Simulation summary

PBEsol run on Ti3Ta3Al2C4 (space group #156), vanadium-for-Ti substitution (site 1 of 3), 11.1% V-doped finished: density of states within about 0.4 eV of the Fermi level = 0.372 states/eV per atom
PBE run on Ti2GeO6 (space group #21) (remark: doubtful: it includes the strain energy of another functional's geometry) finished: energy of mixing from TiO2 and GeO2 in the P6222 structure = -27.16 meV/atom
PBEsol run on CoCu2 (space group #225), (311) surface, thickness t = 8.2 Å (remark: doubtful) finished: density of states within about 0.2 eV of the Fermi level = 1.281 states/eV per atom
LDA run on skippenite (Bi2Se2Te), two-dimensional (2D) nanosheet, 1 layer thick finished: mean electron mass = 0.09 electron masses
PBE run on ScNb2VB4 (space group Amm2), (010) surface, 6.6 Å film finished: density of states within about 0.2 eV of the Fermi level = 0.725 states/eV per atom
PET-OMAD-S (machine-learned potential) run on alpha-sodium cobalt oxide finished: volume = 9.3 Å³ per atom
PBEsol run on TaNbVC3 (space group #174) finished: lattice constant a = 5.050 Å, lattice constant c = 2.958 Å, density = 9.173 g/cm³, mean distance to the nearest neighbour = 2.094 Å, mean distance from C to its 5 nearest neighbours = 2.119 Å
r²SCANh+D4 run on silver sesquioxide (Ag2O3) (space group #43) finished: computed band gap = 1.44 eV
EAM (force field) run on CoCu (space group R-3m) (remark: without LO-TO splitting) finished: top optical phonon = 300 cm⁻¹
r²SCAN+SOC run on TiVRuC (space group #164), B_{C} defect (next to 6 Ti), 1 out of 8 (remark: doubtful: it includes the strain energy of another functional's geometry) finished: substitution energy = 1.63 eV
HSE06 run on ordered In0.4Al0.6P (space group #44), (100) surface, thickness t = 6.0 Å finished: ionization potential = 5.97 eV
PBEsol run on RuCoAl2 (space group #123), (110) surface, thickness t = 8.2 Å finished: work function = 4.87 eV
rev-vdW-DF2 run on NbW2MoS8 (space group #156) finished: density of states within about 0.4 eV of the Fermi level = 0.205 states/eV per atom
PBE run on elemental antimony (Sb) (space group #225) finished: volume = 27.5 Å³ per atom [measured: volume 24.49 Å³/atom (diffraction)]
PET-MAD-S 1.6 (machine-learned potential) run on CsKSe3 (space group Cmc21) finished: transverse speed of sound in a polycrystal = 1.523 km/s, elastic Debye temperature = 154.0 K
LDA run on In8P3As2Sb3 (space group #6) finished: computed band gap = 0.00 eV
HSE06+D3(BJ) run on 3C-carborundum (space group #216), Ga_{Si} defect, 1 out of 16 finished: computed widest gap near the Fermi level = 1.990 eV, computed gap between filled and empty levels = 0.000 eV, largest spin moment on one atom = 0.072 μB [measured: undoped SiC (3C, F-43m): band gap 2.36 eV (300 K)]
PBEsol run on orthorhombic CaCl2 (space group Pnnm) (remark: doubtful: the cells may differ in a second way, such as a distortion that only some of them made, so their differences needn't come from the stated change) finished: mean electronic relative permittivity = 2.855
PBE+D3(BJ) run on Mo2S2SeTe (space group #156), As_{Se} defect, 1 out of 4 (remark: doubtful: the moment doesn't fit the electron count, so bands are partly filled on this k-mesh) finished: net spin moment of the cell = 0.562 μB, largest spin moment on one atom = 0.045 μB
r2SCAN run on B2 AlRu (space group #221), (110) surface, thickness t = 6.4 Å finished: work function = 4.75 eV
PBEsol run on HfZrGe2O8 (space group #82), N_{O} defect (site 1 of 2), 1 out of 16 finished: net spin moment of the cell = 1 μB
MACE-MPA-0 (machine-learned potential) run on Au2Cu2InSn3 (space group #156) finished: bulk modulus = 71 GPa
PET-OMAD-S (machine-learned potential) run on β-Si3N4 (space group P63/m), (0001) surface, 4.4 Å film finished: surface energy = 2.96 J/m² [measured: Si3N4 (phase not stated): mean surface energy 1.8 J/m² (powder, clean, not oxidised)]
PBE run on Zr2TiN3 (space group #139) finished: lattice constant a = 3.180 Å, lattice constant c = 13.48 Å, density = 6.635 g/cm³, mean distance to the nearest neighbour = 2.193 Å, shortest distance between two atoms = 2.169 Å